- TiZrHf4N6 in Cm, monoclinic: GGA-PBEsol electronic DOS in a window of about ±0.4 eV centered on the Fermi energy 0.338 states/eV per atom
- NbGe2 in P3212, trigonal, neutral Nb on the Ge site, 27-site supercell: MS2 electronic DOS in a window of about ±0.4 eV centered on the Fermi energy 0.376 states/eV per atom
- NiPdGe in P4/nmm, tetragonal, neutral Ni on the Ge site, 24-site supercell: GGA-PBEsol electronic DOS in a window of about ±0.4 eV centered on the Fermi energy 0.466 states/eV per atom, spin polarisation of the electronic states near the Fermi level -31.76 %, net spin magnetization integrated over the cell 1.579 μB, largest local spin magnetic moment μ_spin 0.785 μB
- GaTi2As3 in P-6m2, hexagonal, neutral Ti on the Ga site, 24-site supercell: GGA-PBE electronic DOS in a window of about ±0.4 eV centered on the Fermi energy 0.706 states/eV per atom
- HfZr3N4 in Imm2, Cl substituting for N (next to 2 Hf and 4 Zr), 25% Cl: LDA electronic DOS in a window of about ±0.4 eV centered on the Fermi energy 0.400 states/eV per atom
- Ni2IrRuPt4Si8 in Cm, monoclinic: r²SCAN electronic DOS in a window of about ±0.4 eV centered on the Fermi energy 0.245 states/eV per atom
- AlB2-type MnB2: LDA electronic DOS in a window of about ±0.4 eV centered on the Fermi energy 0.312 states/eV per atom, largest local spin magnetic moment μ_spin 2.092 μB [measured: ordered moment = 2.6 μB (powder, for Mn, neutron diffraction)]
- RuNi3Si8 in Pm-3m, cubic: r²SCAN (remark: doubtful) electronic DOS in a window of about ±0.4 eV centered on the Fermi energy 0.208 states/eV per atom
- MoTiSi4 in F222, orthorhombic: rev-vdW-DF2 electronic DOS in a window of about ±0.4 eV centered on the Fermi energy 0.365 states/eV per atom
- Al3Mg in Cmmm, orthorhombic, Pb substitutional on Al (next to 8 Al and 4 Mg), substituted fraction x = 1/24: GGA-PBEsol electronic DOS in a window of about ±0.4 eV centered on the Fermi energy 0.361 states/eV per atom
- CoTe2 in Pnnm, neutral C interstitial, 24-atom cell: r²SCAN electronic DOS in a window of about ±0.4 eV centered on the Fermi energy 0.669 states/eV per atom
- MgCu2-type V2Zr, Ta substitutional on vanadium, 6.25% Ta substitution: GGA-PBE electronic DOS in a window of about ±0.4 eV centered on the Fermi energy 1.778 states/eV per atom
- AlRh3 in P63/mmc, hexagonal, Ga substitutional on Al, substituted fraction x = 1/6: r²SCAN electronic DOS in a window of about ±0.4 eV centered on the Fermi energy 0.838 states/eV per atom
- AlCo2V in Fm-3m, cubic, neutral vanadium vacancy, 32-site supercell: r²SCAN electronic DOS in a window of about ±0.4 eV centered on the Fermi energy 0.479 states/eV per atom, net spin magnetization integrated over the cell 11 μB, largest local spin magnetic moment μ_spin 1.045 μB
- AlIn2P3 in P-3m1, trigonal: revTPSS electronic DOS in a window of about ±0.4 eV centered on the Fermi energy 0.409 states/eV per atom
- NaCuAs in P63/mmc: GGA-PBE (remark: doubtful) electronic DOS in a window of about ±0.4 eV centered on the Fermi energy 0.522 states/eV per atom
- NiCo2Si6 in P-3m1, trigonal, neutral H in an interstitial position, 36-site supercell: GGA-PBE electronic DOS in a window of about ±0.4 eV centered on the Fermi energy 0.208 states/eV per atom
- Co6Fe2MnSi3 in I4/mmm, tetragonal: GGA-PBE (remark: doubtful) electronic DOS in a window of about ±0.4 eV centered on the Fermi energy 0.538 states/eV per atom, spin polarisation of the electronic states near the Fermi level -18.47 %
- Pt2STeSe2 in P3m1, trigonal: LDA electronic DOS in a window of about ±0.4 eV centered on the Fermi energy 0.315 states/eV per atom
- ReSb4 in P-1, triclinic: r²SCAN electronic DOS in a window of about ±0.4 eV centered on the Fermi energy 0.290 states/eV per atom
- Al8Cu3Ru in C222, orthorhombic: GGA-PBEsol electronic DOS in a window of about ±0.4 eV centered on the Fermi energy 0.393 states/eV per atom
- MoNbN2 in P63/mmc, hexagonal: GGA-PBE electronic DOS in a window of about ±0.4 eV centered on the Fermi energy 0.303 states/eV per atom
- Ti6CN5 in P-1, triclinic, neutral Ti vacancy (next to 6 N), 24-site supercell: GGA-PBEsol electronic DOS in a window of about ±0.4 eV centered on the Fermi energy 0.304 states/eV per atom
- Ni4Al3Sn in Im-3m: GGA-PBEsol electronic DOS in a window of about ±0.4 eV centered on the Fermi energy 0.384 states/eV per atom